First-principles data

* Mg4Rb2Cs2Sb3As (I4mm): MVS calculated band-gap energy 1.87 eV
* Ta2W2Cu (I4/mmm): optB88-vdW calculated band-gap energy 0.00 eV
* Sc3CoIn (P63/mmc), -2.4% uniaxial strain along [1-100]: hybrid DFT (HSE06) calculated band-gap energy 0.00 eV
* ZnMnF4 (Pnc2): r2SCAN+rVV10 (remark: not the ground state) calculated band-gap energy 1.85 eV
* Ba2ZnAsBi (P21/m), -1% biaxial strain in the (010) plane: DFT-LDA calculated band-gap energy 0.25 eV
* Ce2AsCl2I (P4mm): hybrid DFT (HSE06) calculated band-gap energy 0.00 eV
* TaMo2VSe8 (P3m1): HSEsol calculated band-gap energy 0.00 eV
* Cu3Ag7 (C2/m), at 12 GPa: hybrid DFT (HSE06) calculated band-gap energy 0.00 eV
* C8H12N4 (P-1): GLLB-SC calculated band-gap energy 5.07 eV
* CsCl-type AlFe, -1% uniaxial strain along [110]: hybrid DFT (HSE06) calculated band-gap energy 0.00 eV; vs measured: unstrained AlFe (Pm-3m): band gap = 0 eV (metallic, no gap)
* PbF4 (I-43m): MGGAC calculated band-gap energy 1.63 eV
* AlCr4Mo (F-43m), +1.5% uniaxial strain along [110]: DFT (r2SCAN) calculated band-gap energy 0.00 eV
* C4H20B4Cl2N2O6 (P-1), +2.4% uniaxial strain along [010]: mBJ calculated band-gap energy 6.14 eV
* BeZnSe2 (Cm): M06-SX calculated band-gap energy 3.48 eV
* PbCaSr (Pnma), +3.6% shear strain between [010] and [001]: r2SCANh calculated band-gap energy 0.94 eV
* Cd3Ru2Y (P6/mmm): HISS calculated band-gap energy 0.00 eV